First-principles data

formula; space group; system; functional; remark; result; measured
Al2 I1 Na1 S3; Cm, no. 8; -; HSE06; -; enthalpy of formation -1.22 eV atom⁻¹; -
Cr1 N4 Nb2 Ti1; R3m, no. 160; -; HSE12s; doubtful; cell volume per atom 9.8 A^3/atom; -
VFeIrNi; Pmmm; +1% biaxial strain in the (001) plane, other dimensions held; MACE-MPA-0 (machine-learned potential); -; "energy difference ΔE with respect to the unstrained lattice 3.880 meV atom⁻¹; ⟨σ∥⟩ (tension positive) 4.872 GPa"; -
Br5 Cl1 Cr1 Cs2; I4mm, no. 107; under biaxial strain of +2.4% in the (001) plane; SOGGA; -; "D(E) averaged from about 0.2 eV below to about 0.2 eV above EF 1.108 states/eV per atom; spin polarization near the Fermi level 72.03 %; highest spin moment of any atom 2.230 μ_B; energy difference ΔE with respect to the unstrained lattice 1.279 meV atom⁻¹; ⟨σ∥⟩ (tension positive) 0.221 GPa"; -
C2 F2 O4 Xe1; C2/m, no. 12; -; r2SCANh; -; calculated direct gap Eg,dir 4.541 eV; -
Bi1 S3 Sc1; R3c, no. 161; under biaxial strain of +1% in the (0001) plane; r2SCAN; doubtful: two programs disagree under PBEsol; orientationally averaged effective hole mass (harmonic average) 1.022 m_0; -
Cs3TeO3F3; R3; -; r2SCAN0; -; calculated band gap 5.86 eV; -
Mn4 Mo1 Ti1; F-43m, no. 216; -; LDA; -; D(E) averaged from about 0.2 eV below to about 0.2 eV above EF 1.639 states/eV per atom; -
Cu6 Ni1; C2/m, no. 12; +0.75% uniaxial deformation along [010]; r2SCAN; -; "D(E) averaged from about 0.2 eV below to about 0.2 eV above EF 0.413 states/eV per atom; energy difference ΔE with respect to the unstrained lattice 0.276 meV atom⁻¹; applied uniaxial stress (σ > 0 for tension) 1.022 GPa"; -
Au6 In1 Sn1; Fmmm, no. 69; -; PET-MAD-S 1.6 (machine-learned potential); -; cell volume per atom 19.3 A^3/atom; -
Sr2MgTe3; P-3m1; -; PBEsol; -; calculated direct gap Eg,dir 2.050 eV; -
F6 Hf1 Li2; P-31m, no. 162; under 9 GPa; G0W0+BSE; -; "binding energy of the lowest Q = 0 exciton 3.029 eV; energy of the lowest optically active exciton 10.07 eV; refractive index at 589 nm including excitonic effects 1.507"; -
Ba1 Pb2 Sr1 Te4; P2/m, no. 10; -; PBEsol; -; cell volume per atom 36.3 A^3/atom; -
Co2 Cu1 O4 Pt1; P2/m, no. 10; -; r2SCAN; -; cell volume per atom 10.0 A^3/atom; -
HfFeAs; P-62m; -; PBEsol; not the ground state; "isotropic aggregate VS 2.388 km s⁻¹; Debye temperature (elastic) 325.8 K"; -
Ag6 Ge2 O7; P2_1, no. 4; -1% uniaxial deformation along [001]; HSE06; -; cell volume per atom 15.1 A^3/atom; unstrained Ag6 Ge2 O7 (P21): volume = 14.50 Å³/atom (diffraction)